{"formula": "Li3PSe3S", "sg": "Cm, no. 8", "xc": "LDA", "cell volume per atom [Å^3/atom]": 20.6}
{"formula": "B1 indium nitride", "xc": "HSE06", "calculated bandgap [eV]": 1.01, "experiment": "InN (P63mc): band gap 0.7 eV (photoluminescence)"}
{"formula": "Cd3S2Se", "sg": "P3m1, no. 156", "case": "(11-20) slab, 6.4 Å film", "xc": "HSE06", "ionization potential [eV]": 6.42}
{"formula": "graphite (C)", "sg": "P63/mmc", "case": "sheet, 3 layers", "xc": "rVV10", "average nearest-neighbor distance ⟨d_NN⟩ [Å]": 1.426, "height difference Δz between the highest and lowest atoms [Å]": 6.830, "average interlayer spacing [Å]": 3.415}
{"formula": "C40 niobium disilicide", "case": "(0001) slab, 17.5 Å film", "xc": "PBEsol", "surface energy per unit area [J/m^2]": 2.53}
{"formula": "Hf4C3N", "sg": "Pm-3m, no. 221", "case": "O_C center, 1 in 12", "xc": "PBE", "lattice parameter a [Å]": 4.615, "average distance from the dopant site to its 6 nearest neighbors [Å]": 2.376, "ΔV_atom/V_atom [%]": -0.248}
{"formula": "Sb4Se3Te3", "sg": "C2/m, no. 12", "xc": "PBE+D3(BJ)", "lattice parameter a [Å]": 19.88, "b [Å]": 4.143, "unit cell dimension c [Å]": 7.134, "volumetric mass density [g cm⁻³]": 6.288, "average nearest-neighbor distance ⟨d_NN⟩ [Å]": 2.882, "conventional unit cell angle β [°]": 95.85}
{"formula": "SnGe2", "sg": "P-3m1", "case": "(10-11) surface, 7.0 Å film, hydrogen-capped", "xc": "r2SCAN", "calculated bandgap [eV]": 0.00}
{"formula": "CuO (cupric oxide)", "case": "(101) slab, about 8 Å thick", "xc": "PBE+U", "density of electronic states g(E) within roughly 0.2 eV on either side of the Fermi level [states/eV per atom]": 0.632}
{"formula": "InTe (indium monotelluride)", "sg": "R3m, no. 160", "case": "2D sheet, 1 layer", "xc": "HSE06@PBE", "conduction band minimum below the vacuum level [eV]": 3.58}
{"formula": "InGaSe2", "sg": "R3m, no. 160", "case": "2D sheet, 3 layers", "xc": "HSE06@PBE", "calculated bandgap [eV]": 1.30}
{"formula": "Na6MgO4", "sg": "P63mc", "case": "Cl substituting for O (6-fold site), 1 in 16", "xc": "PBE", "lattice parameter a [Å]": 7.856, "unit cell dimension c [Å]": 5.992, "avg. dopant–NN distance [Å]": 2.600, "ΔV_atom/V_atom [%]": 5.757}
{"formula": "CdSb (cadmium antimonide)", "sg": "Pbca, no. 61", "case": "(010) slab, 8.2 Å film", "xc": "PET-OMAD-S+D3(BJ) (machine-learned potential)", "surface energy per unit area [J/m^2]": 0.71}
{"formula": "AgCuCl2", "sg": "P3m1, no. 156", "xc": "PET-MAD-S 1.6 (machine-learned potential)", "cell volume per atom [Å^3/atom]": 22.2}
{"formula": "GaAl2As3", "case": "(100) slab, about 8 Å thick ({110} on the underlying cubic axes), with Sb for the outermost As", "xc": "HSE06@PBE", "calculated bandgap [eV]": 1.21}
{"formula": "ScSbSeTe2", "sg": "R3m, no. 160", "case": "2D sheet, 3 layers", "xc": "LDA", "remark": "doubtful", "work function Φ [eV]": 4.08}
{"formula": "Al3PAsSb", "sg": "P3m1, no. 156", "case": "neutral V_Sb center, 24-atom cell, from the pure elements", "xc": "PBEsol", "remark": "doubtful", "ΔE_f [eV]": 2.72}
{"formula": "InGa3Se2S2", "sg": "P3m1, no. 156", "case": "Ge_In center, 1 in 4", "xc": "PBE+D3(BJ)", "remark": "doubtful: the moment doesn't fit the electron count, so bands are partly filled on this k-mesh", "total spin magnetic moment of the cell [Bohr magnetons]": 0.718, "maximum local spin moment [Bohr magnetons]": 0.078}
{"formula": "SnPtS2Se2", "sg": "P2/m, no. 10", "case": "2D sheet, 3 layers", "xc": "r2SCAN+rVV10", "remark": "doubtful", "harmonic average of the effective mass of holes over crystal directions [m_0]": 0.952}
{"formula": "alpha-cristobalite silica", "xc": "PBE", "calculated direct gap E_g,dir [eV]": 5.814, "experiment": "SiO2 (P42/mnm): optical gap 8.75 eV (single crystal, 290 K, optical absorption threshold)"}
{"formula": "SnSi3C4", "sg": "P-43m", "xc": "r2SCAN", "lattice parameter a [Å]": 4.526}
{"formula": "CoNi", "sg": "P4/mmm, no. 123", "case": "(110) slab, 5.2 Å film", "xc": "PBEsol", "surface energy per unit area [J/m^2]": 2.87}
{"formula": "FePtNi", "sg": "P3m1, no. 156", "case": "(11-20) slab, 6.6 Å film", "xc": "SevenNet-0 (machine-learned potential)", "surface energy per unit area [J/m^2]": 1.58}
{"formula": "TlIn", "sg": "R-3m", "xc": "PBE", "density of electronic states g(E) within roughly 0.2 eV on either side of the Fermi level [states/eV per atom]": 0.508, "⟨v_F⟩ [10⁵ m/s]": 11.30}